Computed values

Q: What does mBEEF give for ScZrZn (P4/nmm) (on the lattice of ScZrAl)?
A: The computed energy gap is 0.00 eV.

Task: estimate the BEEF-vdW result for Ba3InO (Pm-3m, no. 221).
Answer: computed energy gap 0.00 eV

Measurements on LiGaTe2 (I-42d) find a band gap of 2.41 eV.
Q: What does r²SCAN+D4 give for lithium gallium telluride (LiGaTe2) (R-3m, no. 166)?
A: The computed energy gap is 0.00 eV.

Q: What does r²SCAN0 give for ScSbO4 (Cmmm, no. 65) ((010) biaxial strain, ε = -1%)?
A: The computed energy gap is 4.75 eV.